{"compound": "OsSbTe", "space_group": "P21/c", "method": "r²SCAN+rVV10", "mean atomic volume [Å^3/atom]": 22}
{"compound": "β-cadmium monouranate", "method": "r²SCAN", "mean atomic volume [Å^3/atom]": 14, "experiment": "volume 14.09 Å³/atom (diffraction)"}
{"compound": "Mg15Hf48FeN16", "space_group": "Fmm2", "method": "PBEsol", "mean atomic volume [Å^3/atom]": 17}
{"compound": "Mg2GeSiP4", "space_group": "I-4", "method": "r²SCAN", "mean atomic volume [Å^3/atom]": 21}
{"compound": "Zn4Te2SeS", "space_group": "I-42m", "method": "HSE06+D3", "mean atomic volume [Å^3/atom]": 24}
{"compound": "Ti4MoGe3", "space_group": "I4/mcm", "method": "r²SCAN", "mean atomic volume [Å^3/atom]": 16}
{"compound": "Lu6In5TiO18", "space_group": "Cm", "method": "r²SCANh", "mean atomic volume [Å^3/atom]": 13}
{"compound": "BaV4O9", "space_group": "P2/c", "method": "HSE06", "mean atomic volume [Å^3/atom]": 12, "experiment": "volume 11.66 Å³/atom (100 K, diffraction)"}